{"compound": "MnFeS₂", "space_group": "I4̄2d, #122", "method": "DFT (r2SCAN)", "volumetric mass density [g/cc]": 3.62, "E_compound − E_competing phases [meV per atom]": 26, "atomization energy per atom [eV/atom]": 4.26}
{"compound": "Na₃HoCl₆", "space_group": "P2₁/c, #14", "method": "r2SCAN+rVV10", "remark": "4f moments left out", "magnetic moment per atom [μB/atom]": 0.0}
{"compound": "Ba₂Pt₃O₈", "space_group": "C2/m, #12", "method": "r2SCAN+rVV10", "formation energy [eV/atom]": -1.5}
{"compound": "Pt2B", "space_group": "P63/mmc", "method": "DFT (PBE)", "mean atomic volume [Å³ per atom]": 13}
{"compound": "Sr₉FeO₁₀", "space_group": "C2/m, #12", "method": "r2SCAN+U", "volumetric mass density [g/cc]": 4.93}
{"compound": "MnO2", "space_group": "P2/m", "method": "PET-OMat, quasi-harmonic to first order (on a structure that the potential relaxed and DFT didn't)", "average linear thermal expansion coefficient at 300 K (machine-learning potential) [×10⁻⁶ K⁻¹]": 5.5, "linear thermal expansivity α averaged over 300–1000 K with a machine-learned force field [×10⁻⁶ K⁻¹]": 7.5, "mean Grüneisen constant at 300 K using a machine-learned force field": 0.46, "measured": "MnO2 (P42/mnm): linear thermal expansion coefficient 8.53 10⁻⁶/K (powder, 298 to 673 K, high-temperature in situ X-ray diffraction in air)"}
{"compound": "Ag₂Fe₃O₂F₇", "space_group": "P4/mmm, #123", "method": "r2SCAN+U", "mean atomic volume [Å³ per atom]": 13}
{"compound": "LiTaNb", "space_group": "Cmme, #67", "method": "DFT (r2SCAN)", "formation energy [eV/atom]": 0.1}
{"compound": "Be5CN2", "space_group": "P63mc", "method": "DFT (r2SCAN)", "formation energy [eV/atom]": -0.8}
{"compound": "Na₃LaBi₂", "space_group": "P3̄m1, #164", "method": "r2SCAN+rVV10", "formation energy [eV/atom]": -0.7}
{"compound": "BaSrI₃", "space_group": "P3m1, #156", "method": "r2SCAN+rVV10", "formation energy [eV/atom]": -1.8}
{"compound": "Li6ZnGe2", "space_group": "P-6m2", "system": "no spin", "method": "DFT (r2SCAN)", "mean atomic volume [Å³ per atom]": 15}